Task: estimate the GGA-PBEsol result for CuIn2 [Amm2, no. 38] (under 2 GPa).
Answer: density of states N(E) averaged over approximately E_F ± 0.2 eV 0.380 states/eV per atom

Task: estimate the GGA-PBEsol result for GeAlAsSe [P4/mmm, no. 123].
Answer: density of states N(E) averaged over approximately E_F ± 0.2 eV 0.201 states/eV per atom and average band velocity magnitude at E_F 9.101 10⁵ m/s

Task: estimate the HSE06@PBE result for tetragonal Sr2MgWO6 ([001] axis strained uniaxially by -0.8%).
Answer: calculated minimum direct energy gap 4.854 eV
Experiment gives unstrained Sr2MgWO6 (I4/m) an optical gap of 3.6 eV (at room temperature, from the onset of optical absorption).

Q: What does PET-OMat-S (machine-learned potential) give for HfSiC2 [P3m1]?
A: The heat of formation is -0.08 eV/atom.

Task: estimate the r²SCAN result for a sheet of TiSn3S8.
Answer: ionization potential 6.81 eV

Task: estimate the PBE+D3(BJ) result for Cu3Au-type La3In.
Answer: calculated energy gap 0.00 eV
As measured, it has a band gap of 0 eV (a metal, no gap).

Q: What does r²SCAN give for bcc Ti?
A: The density of states N(E) averaged over approximately E_F ± 0.2 eV is 1.223 states/eV per atom, the average band velocity magnitude at E_F is 3.460 10⁵ m/s, the spin polarisation of the electronic states near the Fermi level is 11.35 %, the Hill-averaged shear modulus G_H is 12.24 GPa, the Young's modulus (Voigt–Reuss–Hill average) is 35.31 GPa and the elastic modulus C11 is 139.7 GPa.
Experiment gives it a shear modulus of 15.3 GPa (β (bcc), 1273 K, average computed from measured single-crystal constants). Experiment gives Ti (P63/mmc) a Young's modulus of 120 GPa (typical value).

Task: estimate the MACE-MPA-0 (machine-learned potential) result for VHI [P6_3/mmc, no. 194] (under 4 GPa).
Answer: atomic volume 21.2 Å³/atom

Task: estimate the PET-OMat-S (machine-learned potential) result for ordered NbS1.5Se0.5 [P3m1, no. 156] (remark: doubtful: it includes the strain energy of another functional's geometry).
Answer: heat of formation -0.95 eV/atom

Q: What does PET-OMat-S (machine-learned potential) give for NbWCo6 [P-6m2, no. 187]?
A: The K_0 is 238 GPa.

Task: estimate the WC result for HfMoSi [P3m1].
Answer: calculated energy gap 0.00 eV

Task: estimate the GGA-PBEsol result for ordered Ga0.5Al0.5As [P-4m2, no. 115] (lattice parameters set to GaAlP2 values).
Answer: Hill-averaged shear modulus G_H 41.45 GPa, Young's modulus (Voigt–Reuss–Hill average) 111.0 GPa, elastic modulus C11 181.5 GPa, elastic modulus C12 67.23 GPa and elastic modulus C13 97.46 GPa

Task: estimate the GGA-PBEsol result for MoAg [Cmmm, no. 65] (-1.6% biaxial strain parallel to (001)).
Answer: largest Mo–ligand distance in the first coordination shell 3.348 Å and strain along the (001) plane normal 1.431 %

Task: estimate the GGA-PBEsol result for ordered AlP0.75As0.25 [Amm2, no. 38].
Answer: atomic volume 21.0 Å³/atom

Q: What does GGA-PBE give for W3GeV5 [Fmm2, no. 42]?
A: The density of states N(E) averaged over approximately E_F ± 0.2 eV is 1.036 states/eV per atom.

Q: What does DFT-LDA give for Al3AsSb2 [Imm2] (+0.8% biaxial strain in the (001) plane)?
A: The strain energy is 0.893 meV per atom and the average in-plane normal stress (+ tensile, − compressive) is 0.702 GPa.

Q: What does PET-MAD-S 1.6+D3(BJ) (machine-learned potential) give for alpha-cristobalite SiO2 [P4_12_12, no. 92] (+2.4% biaxial strain parallel to (001))?
A: The atomic volume is 14.5 Å³/atom.
Experiment gives unstrained SiO2 (P41212) a volume of 14.27 Å³/atom (296 K, diffraction).

Q: What does GFN1-xTB (tight binding) give for Ga5N4As [R3m]?
A: The atomic volume is 15.0 Å³/atom.

Q: What does GGA-PBEsol give for ordered Mg0.5Zn0.5Se [P6_3mc, no. 186] (+3.6% biaxial strain parallel to (0001))?
A: The calculated minimum direct energy gap is 1.257 eV.

Task: estimate the r²SCAN result for ordered In0.5Al0.5N [P-6m2, no. 187].
Answer: atomic volume 12.6 Å³/atom

Task: estimate the HSE06@PBE result for ordered CdS0.5Se0.5 [P-4m2, no. 115] (+2% strain along the [100] axis, no transverse cell relaxation).
Answer: calculated energy gap 1.42 eV

Task: estimate the GGA-PBEsol result for HfZrTiN3 [P3m1, no. 156].
Answer: atomic volume 10.8 Å³/atom

Q: What does RPBE+D3 give for cubic ZnSe (-2% biaxial strain parallel to (001))?
A: The strain energy is 4.460 meV per atom and the average in-plane normal stress (+ tensile, − compressive) is -1.460 GPa.

Task: estimate the GGA-PBEsol result for brannerite-type ZnV2O6.
Answer: calculated energy gap 2.18 eV
In the lab, it shows a band gap of 2.09 eV (powder, diffuse reflectance).